Calculated properties

## CrWSi4 (C2/m), Mn replacing Cr, 1/6 substitution
DFT (PBEsol) results
unit-cell parameter a: 8.267 Å
b: 3.144 Å
unit-cell parameter c: 6.246 Å
mean distance between the dopant and its 10 nearest neighbours: 2.529 Å
relative change in volume per atom: -0.175 %

## AlY3N4 (R-3m)
DFT (PBEsol) results
unit-cell parameter a: 3.325 Å
unit-cell parameter c: 32.11 Å
volumetric mass density: 5.666 g/cm3
mean nearest-neighbour distance: 2.320 Å
minimum interatomic distance: 2.215 Å

## GdPtBi (F-43m)
DFT (PBE) results
unit-cell parameter a: 6.789 Å
measured: a = 6.684 Å (single crystal, powder X-ray diffraction)

## Ge2SSe (P2_1/m)
rVV10 results
unit-cell parameter a: 4.481 Å
b: 3.836 Å
unit-cell parameter c: 10.98 Å
volumetric mass density: 4.509 g/cm3
mean nearest-neighbour distance: 2.521 Å
lattice angle β of the conventional cell: 90.74 °

## zinc tin arsenide (R3m), Te replacing As (next to 1 Sn and 3 Zn), 1/14 substitution
DFT (r2SCAN) results
unit-cell parameter a: 4.199 Å
unit-cell parameter c: 20.42 Å
mean distance between the dopant and its 4 nearest neighbours: 2.729 Å
relative change in volume per atom: 2.621 %

## Ti2NbAl9 (C2/m)
DFT (PBEsol) results
unit-cell parameter a: 9.386 Å
b: 3.814 Å
unit-cell parameter c: 11.45 Å

## PtAu (R-3m)
DFT (PBEsol) results
unit-cell parameter a: 2.820 Å
unit-cell parameter c: 14.02 Å
volumetric mass density: 20.23 g/cm3
mean nearest-neighbour distance: 2.820 Å
minimum interatomic distance: 2.820 Å

## Si3Ge5 (P3m1), P replacing Ge (site 3 of 5), with 5% phosphorus
DFT (PBEsol) results
unit-cell parameter a: 3.946 Å
unit-cell parameter c: 12.81 Å
mean distance between the dopant and its 4 nearest neighbours: 2.357 Å
relative change in volume per atom: -0.853 %

## manganese(II,III) oxide (I4_1/amd), N replacing O, 1/16 substitution
DFT (PBE) results
remark: not the ground state
unit-cell parameter a: 5.835 Å
unit-cell parameter c: 9.389 Å
mean distance between the dopant and its 3 nearest neighbours: 1.968 Å
relative change in volume per atom: -1.857 %

## PtSn2S6 (P-3m1), N replacing S (site 1 of 3), 1/24 substitution
PBE+D3(BJ) results
unit-cell parameter a: 3.615 Å
unit-cell parameter c: 16.35 Å
mean distance between the dopant and its 3 nearest neighbours: 2.138 Å
relative change in volume per atom: -1.398 %

## ZnMg3O4 (C2/m), Ga replacing Zn, 1/4 substitution
DFT (PBE) results
unit-cell parameter a: 10.07 Å
b: 3.038 Å
unit-cell parameter c: 5.256 Å
mean distance between the dopant and its 6 nearest neighbours: 2.170 Å
relative change in volume per atom: 1.670 %

## SnZrH3 (Cmcm)
DFT (PBE) results
unit-cell parameter a: 3.758 Å
b: 11.18 Å
unit-cell parameter c: 5.705 Å
volumetric mass density: 5.902 g/cm3
mean nearest-neighbour distance: 1.969 Å
Sn–neighbour distance averaged over the 2 closest atoms: 1.938 Å

## lead telluride, slab model of the (010) surface, ≈8-Å-thick layer
DFT (PBEsol) results
unit-cell parameter a: 4.460 Å
b: 7.834 Å
mean nearest-neighbour distance: 3.057 Å
geometric thickness (center to center of the outermost atoms): 6.418 Å

## germanium nitride (I-43d), O replacing N, with 6.25% oxygen
DFT (PBEsol) results
unit-cell parameter a: 6.848 Å
mean distance between the dopant and its 3 nearest neighbours: 1.932 Å
relative change in volume per atom: 1.790 %

## Zn3Ag (P-6m2)
DFT (PBE) results
unit-cell parameter a: 2.866 Å
unit-cell parameter c: 8.818 Å
volumetric mass density: 8.049 g/cm3
mean nearest-neighbour distance: 2.739 Å
minimum interatomic distance: 2.722 Å

## rhombohedral barium titanate, N replacing O, with 8.33% nitrogen
DFT (PBEsol) results
unit-cell parameter a: 5.662 Å
unit-cell parameter c: 6.962 Å
average distance from the dopant site to its nearest neighbor: 2.004 Å
relative change in volume per atom: 0.728 %